First-principles data

Mg$_{12}$Zn$_3$RhTe$_{16}$ (I$\bar{4}$3m) by r2SCAN+rVV10 → shear modulus 15 GPa, Young's modulus 39 GPa
WFeAl$_2$Si$_2$ (Pmma) by hybrid DFT (HSE06) → computed least direct gap 0.61 eV
Gd$_8$OsTa$_7$O$_{32}$ (C2) by DFT (r2SCAN) (remark: the magnetic order is undecided) → largest atomic moment 6.87 μB, magnetisation 0.06 T, lead of parallel spins over the best other order -2 meV per magnetic atom
GeS (Pm), H interstitial ($\mathrm{H_{i}}$) by the study of a defect (r2SCAN+rVV10, against HSE06's band edges) → defect's formation energy in mid-gap, under the growth that favours it 1.32 eV
TaIr$_7$ (P4/mmm) by DFT (r2SCAN) → density 21.79 g/cm³, energy above competing phases 61 meV/atom, cohesive energy 7.54 eV/atom, states at Fermi level 0.80 per eV per atom
Sr$_{16}$AuHf$_{15}$O$_{48}$ (P$\bar{1}$) by DFT (r2SCAN) → shear modulus 92 GPa, Young's modulus 233 GPa
ScZr$_3$N$_4$ (Pm$\bar{3}$m) by DFT-PBEsol → net magnetic moment 0.00 μB per atom
ZrZnSb$_2$ (Pmmn) by DFT (r2SCAN) → bulk modulus 86 GPa
Rb$_4$CaCl$_6$ (R$\bar{3}$c) by r2SCAN+rVV10 → formation energy -2.46 eV per atom
Lu$_3$Cu$_3$AlSi$_2$ (Cmc2$_1$), (001)-oriented surface by DFT (r2SCAN) → surface energy 1.73 J/m²
Bi14RuO24 (I-4) by DFT (r2SCAN) → formation energy -1.25 eV per atom
Zr$_2$Fe$_3$Ni (R$\bar{3}$m), (01$\bar{1}$5)-oriented surface by DFT (r2SCAN) → surface energy 2.32 J/m²
Sr2Pt2Al (Immm) by DFT-PBEsol → formation energy -0.84 eV per atom
orthorhombic Bi2Se3 (Pnma) by r2SCAN+rVV10 → volume 30.2 Å³ per atom [expt.: volume 28.11 Å³/atom (diffraction)]
GeMoSi$_2$Te$_3$O$_2$F$_{16}$ (C2) by DD-r2SCANH with spin-orbit coupling → computed band gap 3.74 eV
Mg$_{19}$OsS$_{20}$ (R$\bar{3}$m) by hybrid DFT (HSE06) → computed least direct gap 1.86 eV, computed band gap with spin-orbit coupling 1.62 eV
Sc$_8$WN$_{10}$ (C2/m) by DFT (LDA) → formation energy -1.99 eV per atom
TaAgAu (P4/nmm), (001) surface by DFT (r2SCAN) → surface energy 1.08 J/m²
Tm$_3$Bi$_{13}$O$_{24}$ (P1) by hybrid DFT (HSE06) (remark: 4f levels left out) → computed least direct gap 3.57 eV
NiMo2O7 (P-1), (010) surface by r2SCAN+U+rVV10 → surface energy 0.64 J/m²
Heusler ScAu$_2$In by DFT (r2SCAN) → shear modulus 27 GPa, Young's modulus 75 GPa
KNa11BiNb3O16 (Cm) by r2SCANh → net magnetic moment 0.00 μB per atom
NiCuBi$_6$ (Pmn2$_1$) by DFT (r2SCAN) → bulk modulus 26 GPa
Ca$_{18}$Mg$_5$PtO$_{24}$ (P$\bar{1}$), compare: mixture by LDA against the same mixture relaxed again → energy in LDA above the mixture of its competing phases 98 meV per atom